First-principles data

Ca2MoO5 [C2] was studied in HSE, where its volume equals 15 Å³/atom.

Within r²SCAN, MgSnAsP [I212121] is found to have a volume of 26 Å³/atom.

infinite-layer CaCuO2 was studied in r²SCAN+rVV10, where its volume equals 12 Å³/atom.

Cu2ZnSiSeS3 [Cm] was studied in HSE, where its volume equals 19 Å³/atom.

Within r²SCAN+rVV10, ScWOs [Imma] is found to have a volume of 17 Å³/atom.

Measurements on BaZrO3 (Pm-3m) find a volume of 14.73 Å³/atom (diffraction). Within r²SCAN, BaZrO3 [I4/mcm] is found to have a volume of 15 Å³/atom.

Within r²SCAN, Ni6SiAs [P4/mmm] is found to have a volume of 11 Å³/atom.

Within r²SCAN+rVV10, ordered In0.5Ga0.5As [I-42d] is found to have a volume of 25 Å³/atom.

Zr5AsS4 [Immm] was studied in r²SCAN, where its volume equals 18 Å³/atom.

Within r²SCAN, Mg2Ag5Sn [Pbam] is found to have a volume of 18 Å³/atom.

Hf8Ti24N32Cl [Amm2] (no spin) was studied in r²SCAN, where its volume equals 10 Å³/atom.

Fe3Co4Al [Im-3m] was studied in r²SCAN, where its volume equals 11 Å³/atom.

Tl2CN2 [P-1] was studied in r²SCAN+rVV10, where its volume equals 20 Å³/atom.

Within r²SCAN, NaTlBaO3 [Cmcm] is found to have a volume of 16 Å³/atom.

Mg27PoSe26 [Fm-3m] was studied in r²SCAN, where its volume equals 21 Å³/atom.

In the lab, LiMn2O4 (Fd-3m) shows a volume of 9.98 Å³/atom (diffraction). LiMn2O4 [I41/amd] was studied in r²SCAN, where its volume equals 10 Å³/atom.

Within r²SCAN, SrZnAl [C2/m] is found to have a volume of 24 Å³/atom.

Within r²SCAN, Er2Pd2Pt4B [P4/mmm] is found to have a volume of 16 Å³/atom.

Within r²SCAN+rVV10, SrZnOSe [P63mc] is found to have a volume of 20 Å³/atom.

Within r²SCAN+rVV10, RbTlS4 [P1] is found to have a volume of 28 Å³/atom.

Hf2NbPb [P42/mmc] was studied in r²SCAN, where its volume equals 21 Å³/atom.

Within r²SCAN, ScAsO3 [R3m] is found to have a volume of 15 Å³/atom.

Sr2MnCl6 [P21/c] was studied in r²SCAN+U, where its volume equals 26 Å³/atom.

Within r²SCAN, La4ScN4 [I4/m] is found to have a volume of 19 Å³/atom.